Cd3Mg4O7 in Imm2 was studied in LDA, where its atomic volume equals 13.3 Å3/atom.
Se2TeY2 in I-4m2 was studied in SevenNet-0 (machine-learned potential), where its atomic volume equals 34.6 Å3/atom.
In the lab, unstrained CuInO2 (R-3m) shows a volume of 13.60 Å³/atom (diffraction). CuInO2 in P3m1 (-1.5% (0001) biaxial strain) was studied in LDA, where its atomic volume equals 13.1 Å3/atom.
CdPb3S4 in Pmmm (-1% (001) biaxial strain) was studied in SevenNet-0 (machine-learned potential), where its atomic volume equals 25.2 Å3/atom.
As measured, GeHfO4 (I41/a) has a volume of 10.34 Å³/atom (diffraction). GeHfO4 in F-43m was studied in SevenNet-l3i5 (machine-learned potential), where its atomic volume equals 25.6 Å3/atom.
FNa2 in P-3m1 was studied in PBEsol, where its atomic volume equals 19.5 Å3/atom.
Na4RuIrO6 in C2 (at 4 GPa) was studied in PBEsol, where its atomic volume equals 10.8 Å3/atom.
CPbSnTi in Pmm2 (under 1 GPa) was studied in LDA, where its atomic volume equals 20.9 Å3/atom.
Within PET-MAD-S 1.6 (machine-learned potential), Al2Si2Sr in P-3m1 (+1.5% (0001) biaxial strain) is found to have an atomic volume of 23.2 Å3/atom.
In experiments on Au (Fm-3m), the volume is 16.88 Å³/atom (293 K, diffraction). Within r2SCAN, Au in Fm-3m is found to have an atomic volume of 17.6 Å3/atom.
Fe2PdPt in I4/mmm was studied in PBE, where its atomic volume equals 13.9 Å3/atom.
Within PBEsol, AsCd4Cl2P in Pm (Pm atomic arrangement with 62% mixed pairs) is found to have an atomic volume of 26.3 Å3/atom.
Cu4Ge2Zr3 in P-62m was studied in SevenNet-0 (machine-learned potential), where its atomic volume equals 16.1 Å3/atom.
ordered In0.5Ga0.25Al0.25N in P3m1 (P3m1 atomic arrangement with 10% mixed pairs) was studied in PBEsol, where its atomic volume equals 13.2 Å3/atom.
Al4CuNbRuTi in P-4m2 (+3% [100] uniaxial strain) was studied in PBE, where its atomic volume equals 15.4 Å3/atom.
In the lab, Sn (I41/amd) shows a volume of 27.06 Å³/atom (298 K, diffraction). Within SevenNet-0 (machine-learned potential), beta-Sn in I41/amd is found to have an atomic volume of 28.8 Å3/atom.
Nb4As3P in C2 (+0.8% biaxial strain in the (010) plane) was studied in PET-MAD-S 1.6+D3(BJ) (machine-learned potential), where its atomic volume equals 17.0 Å3/atom.
Within optB88-vdW, LuNi2B2C in I4/mmm (+1.2% biaxial strain in the (110) plane) is found to have an atomic volume of 10.8 Å3/atom.
CuCoAl2 in I4/mmm was studied in MS2, where its atomic volume equals 12.0 Å3/atom.
ordered Mg0.25Cd0.5Zn0.25Se in Amm2 was studied in r2SCAN, where its atomic volume equals 26.6 Å3/atom.
Pb2HfTiO6 in Fm-3m (-1.2% uniaxial strain along [110]) was studied in SevenNet-0 (machine-learned potential), where its atomic volume equals 13.4 Å3/atom.
Experimentally, NTa (P6/mmm) has a volume of 11.28 Å³/atom (diffraction). δ-NTa in Fm-3m was studied in PBEsol, where its atomic volume equals 10.5 Å3/atom.
FeMn6O12Sb in Cm was studied in PBE+U, where its atomic volume equals 11.1 Å3/atom.
Within PET-OMat-S (machine-learned potential), Si2As2O in Cmc21 is found to have an atomic volume of 20.9 Å3/atom.
Within r2SCAN, AlCMn3 in Pm-3m (remark: doubtful) is found to have an atomic volume of 12.4 Å3/atom.
Within PBE+D3(BJ), ordered NbW0.5Mo0.5S4 in Cm (-2.4% (100) biaxial strain) is found to have an atomic volume of 17.0 Å3/atom.
Ag3Co2Cu11 in P3m1 (-0.8% [0001] uniaxial strain) was studied in MACE-MPA-0 (machine-learned potential), where its atomic volume equals 13.1 Å3/atom.
Ag2CuSn in Pmn21 (+1.6% biaxial strain in the (100) plane) was studied in MACE-MPA-0 (machine-learned potential), where its atomic volume equals 18.0 Å3/atom.
Ca2LaTaN4 in I-4m2 (at 6 GPa) was studied in PBEsol, where its atomic volume equals 13.6 Å3/atom.
Within PBEsol, InGaAlSb3 in Imm2 is found to have an atomic volume of 30.8 Å3/atom.
In experiments on BaSe2 (C2/c), the volume is 33.10 Å³/atom (diffraction). Within LDA, BaSe2 in I4/mmm is found to have an atomic volume of 30.4 Å3/atom.
In2Mn2O7 in Fd-3m (spins alternating (001) planes) was studied in LDA+U, where its atomic volume equals 10.3 Å3/atom.